SevenNet-l3i5 (machine-learned potential) run on rhombohedral Mg₅ZnSe₆ [R3] finished: single-crystal elastic constant C44 = 15.75 GPa
PBEsol run on tetragonal BaNbSb₂ [I4/mmm] finished: single-crystal elastic constant C44 = 32.19 GPa, Poisson's ratio (Hill) = 0.281, speed of sound (longitudinal, polycrystalline) = 3.818 km/s, transverse sound velocity v_t of the polycrystalline aggregate = 2.108 km/s, Θ_D (elastic) = 227.8 K
PBEsol run on tetragonal InAgO [P4/mmm] finished: single-crystal elastic constant C44 = 2.79 GPa
r2SCAN run on tetragonal ordered InP₀.₅Sb₀.₅ [P4̄m2] finished: single-crystal elastic constant C44 = 34.02 GPa, Poisson's ratio (Hill) = 0.285, empirically predicted hardness H_V = 4.044 GPa, speed of sound (longitudinal, polycrystalline) = 4.122 km/s, transverse sound velocity v_t of the polycrystalline aggregate = 2.259 km/s, Θ_D (elastic) = 240.7 K
rigid-ion Morse (force field) run on rhombohedral Zn₂SnGeO₆ [R3] finished: single-crystal elastic constant C44 = 47.17 GPa, Poisson's ratio (Hill) = 0.310, speed of sound (longitudinal, polycrystalline) = 6.264 km/s, transverse sound velocity v_t of the polycrystalline aggregate = 3.287 km/s, Θ_D (elastic) = 500.6 K
PET-OMat-S (machine-learned potential) run on trigonal magnesium tin nitride (MgSnN₂) [P3m1] finished: single-crystal elastic constant C44 = 49.95 GPa, Poisson's ratio (Hill) = 0.273, speed of sound (longitudinal, polycrystalline) = 6.228 km/s, transverse sound velocity v_t of the polycrystalline aggregate = 3.478 km/s, Θ_D (elastic) = 473.2 K
MACE-MPA-0 (machine-learned potential) run on trigonal Cd₂ZnS₃ [P3m1], on the lattice of Cd2ZnSe3 finished: single-crystal elastic constant C44 = 14.80 GPa, Poisson's ratio (Hill) = 0.237, speed of sound (longitudinal, polycrystalline) = 3.516 km/s, transverse sound velocity v_t of the polycrystalline aggregate = 2.064 km/s, Θ_D (elastic) = 224.4 K
PET-OMat-S (machine-learned potential) run on tetragonal Pt₃Ni₃Pb₂ [P4̄m2] finished: single-crystal elastic constant C44 = 47.25 GPa
MACE-MPA-0 (machine-learned potential) run on rhombohedral CaMgS₂ [R3̄m], on the lattice of SrMgS2 finished: single-crystal elastic constant C44 = 25.63 GPa, Poisson's ratio (Hill) = 0.235, speed of sound (longitudinal, polycrystalline) = 5.688 km/s, transverse sound velocity v_t of the polycrystalline aggregate = 3.349 km/s, Θ_D (elastic) = 391.1 K
PBEsol run on B2 NiTi [Pm-3m] finished: single-crystal elastic constant C44 = 52.46 GPa; vs measured: C44 = 40 GPa (B2)
LDA run on Ru [Fm-3m] finished: single-crystal elastic constant C44 = 276.4 GPa, Poisson's ratio (Hill) = 0.261, speed of sound (longitudinal, polycrystalline) = 7.131 km/s, transverse sound velocity v_t of the polycrystalline aggregate = 4.057 km/s, Θ_D (elastic) = 567.6 K; vs measured: Ru (P63/mmc): longitudinal speed of sound = 6530 m/s; Ru (hcp, P63/mmc): Poisson's ratio = 0.25, transverse speed of sound = 3.74 km/s; Ru (hexagonal, P63/mmc): Debye temperature = 600 K (approximate)
MACE-MPA-0 (machine-learned potential) run on tetragonal Sr₂HfZrO₆ [P4/m] finished: single-crystal elastic constant C44 = 89.05 GPa, Poisson's ratio (Hill) = 0.243, speed of sound (longitudinal, polycrystalline) = 6.568 km/s, transverse sound velocity v_t of the polycrystalline aggregate = 3.826 km/s, Θ_D (elastic) = 521.9 K
MACE-MPA-0+D3(BJ) (machine-learned potential) run on rhombohedral Ga₅P₂As₂Sb [R3m] finished: single-crystal elastic constant C44 = 31.82 GPa
PET-OMat-S+D3(BJ) (machine-learned potential) run on tetragonal ordered CdSe₀.₂Te₀.₈ [I4̄] finished: single-crystal elastic constant C44 = 18.16 GPa
MACE-MPA-0 (machine-learned potential) run on tetragonal HfTaC₂ [P4/mmm] finished: single-crystal elastic constant C44 = 211.6 GPa, Poisson's ratio (Hill) = 0.216, speed of sound (longitudinal, polycrystalline) = 6.862 km/s, transverse sound velocity v_t of the polycrystalline aggregate = 4.132 km/s, Θ_D (elastic) = 597.7 K
PET-OMat-S (machine-learned potential) run on rhombohedral In₄AuSb₅ [R3m] finished: single-crystal elastic constant C44 = 5.72 GPa, Poisson's ratio (Hill) = 0.393, speed of sound (longitudinal, polycrystalline) = 2.960 km/s, transverse sound velocity v_t of the polycrystalline aggregate = 1.243 km/s, Θ_D (elastic) = 127.9 K
PET-OMat-S (machine-learned potential) run on La2RuAlO6 [R-3] finished: single-crystal elastic constant C44 = 69.67 GPa, Poisson's ratio (Hill) = 0.344, speed of sound (longitudinal, polycrystalline) = 6.166 km/s, transverse sound velocity v_t of the polycrystalline aggregate = 3.006 km/s, Θ_D (elastic) = 440.4 K
MACE-MPA-0 (machine-learned potential) run on rhombohedral LuSbO₃ [R3̄] finished: single-crystal elastic constant C44 = 33.27 GPa, Poisson's ratio (Hill) = 0.211, speed of sound (longitudinal, polycrystalline) = 3.711 km/s, transverse sound velocity v_t of the polycrystalline aggregate = 2.245 km/s, Θ_D (elastic) = 291.1 K
r2SCAN run on cubic La₃Sn [Pm3̄m] finished: single-crystal elastic constant C44 = 28.66 GPa, Poisson's ratio (Hill) = 0.272, speed of sound (longitudinal, polycrystalline) = 3.303 km/s, transverse sound velocity v_t of the polycrystalline aggregate = 1.848 km/s, Θ_D (elastic) = 192.8 K
PBE run on wurtzite InAs [P63mc] (remark: doubtful) finished: single-crystal elastic constant C44 = 20.27 GPa, Poisson's ratio (Hill) = 0.293, empirically predicted hardness H_V = 3.561 GPa, speed of sound (longitudinal, polycrystalline) = 3.881 km/s, transverse sound velocity v_t of the polycrystalline aggregate = 2.100 km/s, Θ_D (elastic) = 225.9 K; vs measured: InAs (F-43m): Poisson's ratio = 0.282 (isotropic average of measured elastic constants), longitudinal speed of sound = 4.2 km/s, transverse speed of sound = 2.35 km/s, Debye temperature = 249 K (bulk value); InAs (sphalerite, F-43m): Vickers hardness = 3.3 GPa
PET-MAD-S 1.6 (machine-learned potential) run on tetragonal In₂AlPSb₂ [I4̄m2], on the lattice of In2AlAsSb2 finished: single-crystal elastic constant C44 = 32.52 GPa, Poisson's ratio (Hill) = 0.267, speed of sound (longitudinal, polycrystalline) = 4.019 km/s, transverse sound velocity v_t of the polycrystalline aggregate = 2.265 km/s, Θ_D (elastic) = 239.1 K
PET-MAD-S 1.6 (machine-learned potential) run on rhombohedral In₂CS [R3̄m] finished: single-crystal elastic constant C44 = 43.49 GPa, Poisson's ratio (Hill) = 0.267, speed of sound (longitudinal, polycrystalline) = 5.182 km/s, transverse sound velocity v_t of the polycrystalline aggregate = 2.924 km/s, Θ_D (elastic) = 378.0 K
r2SCAN run on Pd [Fm-3m] finished: single-crystal elastic constant C44 = 63.17 GPa, Poisson's ratio (Hill) = 0.397, speed of sound (longitudinal, polycrystalline) = 4.521 km/s, transverse sound velocity v_t of the polycrystalline aggregate = 1.869 km/s, Θ_D (elastic) = 255.5 K; vs measured: C44 = 71.2 GPa (fcc, 0 K), Poisson's ratio = 0.39 (polycrystal, 295 K), longitudinal speed of sound = 4372 m/s (polycrystal, 293 K), transverse speed of sound = 1900 m/s (fcc), Debye temperature = 274 K (fcc)
PET-OMat-S (machine-learned potential) run on rhombohedral Cr₂CO [R3̄m] (remark: not the ground state) finished: single-crystal elastic constant C44 = 112.4 GPa, Poisson's ratio (Hill) = 0.189, speed of sound (longitudinal, polycrystalline) = 7.365 km/s, transverse sound velocity v_t of the polycrystalline aggregate = 4.560 km/s, Θ_D (elastic) = 691.4 K